Computed values

TaMoS$_2$Se$_2$ (P3m1), Sb atom occupying a Se lattice site (next to 3 Mo), 1 in every 8 substituted by PET-OMat-S (machine-learned potential) (remark: doubtful: it includes the strain energy of another functional's geometry) -> substitutional energy 1.49 eV
Hf2Se3Te (P21/m) by PBE+D3(BJ) -> a 6.487 Å, b lattice parameter 3.758 Å, c-axis lattice parameter 12.55 Å
AlBN$_2$ (P3m1), Si atom occupying a B lattice site (site 1 of 4), 8.33% Si doping by r2SCAN meta-GGA (remark: doubtful) -> net spin magnetization integrated over the cell 0.360 μB, maximum atom-resolved spin moment 0.012 μB
Ag3ClF2 (I4/mmm) by DFT (PBEsol) -> calculated bandgap energy 0.00 eV
B1 NaH, (110) surface, 10.2 Å slab by PET-MAD-S 1.6 (machine-learned potential) -> specific surface energy 0.56 J/m²
GeSe$_2$O$_6$ (P2$_1$/c) by HSE06@PBE -> calculated bandgap energy 5.69 eV; vs measured: band gap = 5.27 eV (powder, optical diffuse reflectance)
WSSe (R3m), atomically thin sheet, number of layers: 1 by PBE+D3(BJ) -> cleavage energy E$_{cl}$ 0.58 J/m²
B6P (R-3m) by DFT (PBEsol) -> calculated largest energy gap near the Fermi level 2.409 eV, calculated energy of the lowest unoccupied state relative to the highest occupied state 2.409 eV; vs measured: band gap = 3.3 eV (300 K, indirect)